First-principles data

## Sr<sub>2</sub>Au<sub>4</sub>ZnGaIn<sub>2</sub> in C222
PBEsol+SOC results
calculated band gap: 0.00 eV

## CN in Pnnm
LDA (VWN) results
calculated band gap: 3.79 eV

## ReB2-type RuB<sub>2</sub>, +1% uniaxial deformation along [0001]
GGA-PBEsol results
calculated band gap: 0.00 eV
experimental value: unstrained RuB2 (Pmmn): band gap 0 eV (a metal, no gap)

## F in Cmce
TASK results
calculated band gap: 4.56 eV

## SrTiIrIn in F-43m
DFT-LDA results
calculated band gap: 0.43 eV

## MgZn<sub>3</sub>Se<sub>3</sub>Te in Amm2, -1.5% equibiaxial strain in (001)
HSE results
calculated band gap: 2.13 eV

## CdI2-type HfSe<sub>2</sub>, -1% uniaxial deformation along [0001]
SCAN+rVV10 results
calculated band gap: 0.70 eV
experimental value: unstrained HfSe2 (CdI2 type, P-3m1): band gap 1.13 eV (indirect, optical absorption)

## HgTe in F-43m, -1.5% biaxial strain in the (001) plane
DFT-LDA results
calculated band gap: 0.00 eV
experimental value: unstrained HgTe (zincblende, F-43m): band gap 0.0 eV (298 K, zero-gap, direct)

## LaIrH<sub>6</sub> in R-3m, +1.2% equibiaxial strain in (11-20)
r²SCAN results
calculated band gap: 2.90 eV

## Cd<sub>2</sub>Zn<sub>3</sub>SSe<sub>4</sub> in R3m
HLE17 results
calculated band gap: 1.74 eV

## CaBi<sub>2</sub>O<sub>6</sub> in P-31m, lattice parameters set to SrBi<sub>2</sub>O<sub>6</sub> values
RS-DDH results
calculated band gap: 2.95 eV

## VGaF<sub>6</sub> in R-3, +2.25% equibiaxial strain in (0001)
PBEsol+U+SOC results
calculated band gap: 2.27 eV

## OF2 in I41/amd, at 1 GPa
DFT-LDA results
calculated band gap: 2.77 eV

## Sc2Se2Te in Immm, +0.5% biaxial strain in the (100) plane
evGW@r2SCAN results
calculated band gap: 2.23 eV

## MgS<sub>2</sub> in Pa-3, -1% equibiaxial strain in (001)
evGW@r2SCAN results
calculated band gap: 4.70 eV

## SnHfSi2O7 in C2
DD-RSH-CAM results
calculated band gap: 5.28 eV